Simulation summary

Within r²SCAN, Sc2CoGe6 [C2/m] is found to have a shear modulus μ of 64 GPa and a Young's modulus (Y) of 159 GPa. Within r²SCAN, Ta6W5Sn2 [P4/mmm] is found to have a heat of formation of -0.06 eV per atom. Within r2SCAN+rVV10, a (01-11)-oriented surface of Al(PO3NH3)(SO4) [P3] is found to have an E_surf of 0.70 J m⁻². perovskite scandium chromite was studied in HSE06, where its theoretical lowest direct bandgap equals 4.34 eV. Within the study of adsorption in HSE06+D4 (starting from r2SCAN+rVV10's structures), a (010)-oriented surface of MgIn2SnN4 [Pmn2_1] is found to have an O* adsorption energy ΔE_ads (hybrid DFT, HSE06+D4) of 2.01 eV, a S* adsorption energy ΔE_ads (hybrid DFT, HSE06+D4) of -0.70 eV and an oxygen adsorption energy minus sulfur adsorption energy using HSE06 with the D4 dispersion correction of 2.71 eV. A (001)-oriented surface of aluminum nitride [P4/nmm] was studied in band alignment in G0W0 (on r2SCAN's bands), where its IP (G0W0) equals 7.65 eV and its EA (G0W0, most stable surface) equals 2.51 eV. In experiments on AlN (P63mc), the ionisation energy is 9.5 eV (air-exposed epitaxial film, unchanged after sputter and anneal, synchrotron ARUPS). In experiments on AlN (wurtzite, P63mc), the electron affinity is 1.9 eV (298 K). KCuHfSe3 [Cmcm] was studied in HSE06, where its theoretical Eg equals 1.15 eV. In experiments on KCuHfSe3 (P21/m), the band gap is 1.3 eV (powder, diffuse reflectance). GdMg11FeSi11O36 [Pm] was studied in HSEsol, where its heat of formation equals -2.78 eV per atom. Within r²SCAN, neutral V_Bi in bismuth germanate [I-43d] is found to have a total magnetic moment change ΔM upon vacancy formation of 1 μB. Within r2SCANh, Ga13Al14Ge2As27 [R3] is found to have a heat of formation of -0.53 eV per atom. Within HSE06+D3, GaClF2 [P-1] is found to have a volume of 17.8 Å³/atom. Ir4Sb5Te3 [R3] was studied in r²SCAN, where its heat of formation equals -0.42 eV per atom. Within r²SCAN, a (100)-oriented surface of G-phase V6Ni16Si7 is found to have an E_surf of 2.42 J m⁻². Within r²SCAN, a (100)-oriented surface of Mg16Cd7Sb2Te23 [P1] is found to have an E_surf of 0.30 J m⁻². Within r2SCAN+rVV10, a (001)-oriented surface of barium manganese arsenide [I4/mmm] is found to have an E_vac − E_VBM of 1.50 eV. Sn12Ge11TeO48 [P2/m] was studied in B3LYP, where its theoretical Eg equals 1.88 eV.